Computed values

In experiments on BN (P63/mmc), the volume is 9.04 Å³/atom (diffraction). At the r²SCAN+rVV10 level, h-BN (space group P63/mmc) shows a volume of 9 A^3/atom.